Simulation summary

Al4Ga2AsP5 [P1, no. 1] by PET-MAD-S 1.6+D3(BJ) (machine-learned potential) -> volume 20.6 Å³/atom
plutonium(III) oxysulfide [P-3m1, no. 164] by PBEsol -> volume 16.5 Å³/atom; vs expt.: volume 18.13 Å³/atom (diffraction)
Ni4Zn3Ge [I4/mmm, no. 139] by PBEsol -> volume 11.6 Å³/atom
Li4Tl2ICl5 [I-42m] by PBEsol -> volume 24.2 Å³/atom
Ga4PAs2Sb [P-4m2, no. 115] by r2SCAN -> volume 23.5 Å³/atom
Sc6InGaAl4N12 [Cm, no. 8] by MACE-MPA-0 (machine-learned potential) -> volume 13.0 Å³/atom
B2NAs [C2] by rev-vdW-DF2 -> volume 14.4 Å³/atom
A15 Mo3Ir by PET-OMat-S (machine-learned potential) -> volume 15.5 Å³/atom
Fe2GeO5 [Cmcm, no. 63] by SevenNet-l3i5 (machine-learned potential) -> volume 11.5 Å³/atom
Pd4Pt4In [I4/mmm, no. 139] by SevenNet-0 (machine-learned potential) -> volume 16.2 Å³/atom
Ti4PdCu [P2/m, no. 10] by r2SCAN -> volume 15.7 Å³/atom
Ta2W3Mo4 [P-3m1, no. 164] by PET-OMat-S (machine-learned potential) -> volume 16.4 Å³/atom
PtTeSe4 [P-1, no. 2] by r2SCAN+D3(BJ) -> volume 24.6 Å³/atom
Bi2InS4I [C2/m, no. 12] by PBEsol -> volume 26.6 Å³/atom
bismuth selenochloride [Pnma, no. 62] by PBEsol -> volume 27.7 Å³/atom
TiRhPtCu [P-1, no. 2] by r2SCAN+SOC -> volume 13.8 Å³/atom
LiLuSTe [P3m1] by PBEsol -> volume 24.8 Å³/atom
CsLiTeCl6 [P312, no. 149] by PBEsol -> volume 32.1 Å³/atom
HfZr2Ga2 [P4/mbm, no. 127] by OFR2 -> volume 19.2 Å³/atom
TiVNi2Si4 [I4/mmm, no. 139] by PBEsol -> volume 12.1 Å³/atom
LiS [Fmmm] by vdW-DF3-opt1 -> volume 20.5 Å³/atom
Sr5CaSSe3Te2 [Cm, no. 8] by SevenNet-0 (machine-learned potential) -> volume 32.3 Å³/atom
Mg2CdO3 [P2/m, no. 10] by PBEsol -> volume 10.8 Å³/atom
Mn2Ni3 [C2/m, no. 12] by PBEsol -> volume 10.4 Å³/atom